Simulation summary

MnP-type IrSi (space group Pnma) was studied in TM, where its density of states within about 0.2 eV of the Fermi level equals 0.409 states/eV per atom.

Within GGA-PBEsol, Co$_4$Al$_3$Ge (space group Pmmm) (uniaxially strained by -2% along [001]) is found to have a volume of 11.3 Å³/atom.

Cr$_3$Fe$_5$ (space group Cmmm) was studied in PET-OMat-S (machine-learned potential), where its lowest optical phonon at the zone centre (negative if imaginary) equals 129.7 cm⁻¹.

AlGaS2Se (space group Cmc21) (-1.6% biaxial strain in the (010) plane) was studied in DD-r2SCANH, where its calculated smallest direct gap equals 3.884 eV.

Measurements on SnS (alpha-SnS, orthorhombic Pnma) find a smallest direct gap of 1.3 eV (single crystal, 300 K, spectroscopic ellipsometry). Within TASK, tin(II) sulfide (SnS) (space group P2$_1$/m) is found to have a calculated smallest direct gap of 1.629 eV.

Within LDA, Mg2SnS4 (space group Cmc21) is found to have a volume of 19.6 Å³/atom.

Within r²SCAN, Pb$_2$Y$_2$ZnW$_2$O$_{12}$ (space group R$\bar{3}$) is found to have a volume of 12.7 Å³/atom.

Co3Cu2 (space group R-3m) was studied in GGA-PBEsol, where its density equals 9.374 g/cm³, its mean distance to the nearest neighbour equals 2.446 Å, its lattice constant a equals 2.472 Å, its lattice constant c equals 30.53 Å and its mean distance from the Co site to its 12 nearest neighbours equals 2.466 Å.

ZrTiSe$_2$Te$_2$ (space group P3m1) (P = 1.5 GPa) was studied in HSE06, where its density of states within about 0.2 eV of the Fermi level equals 0.157 states/eV per atom.

Within HSE06, cadmium silicon arsenide (CdSiAs$_2$) (space group Cm) (remark: doubtful: it includes the strain energy of another functional's geometry) is found to have an energy relative to the I-42d order of 207.9 meV/atom.

Co2WGe2 (space group I4/mmm) was studied in HSE06, where its elastic constant C33 equals 348.2 GPa, its elastic constant C44 equals 43.31 GPa and its Poisson's ratio (Hill average) equals 0.370.

Within HISS+SOC, La$_2$Zn$_5$Al$_3$ (space group P$\bar{4}$m2) (P = 3 GPa) (remark: doubtful) is found to have a density of states within about 0.2 eV of the Fermi level of 0.298 states/eV per atom.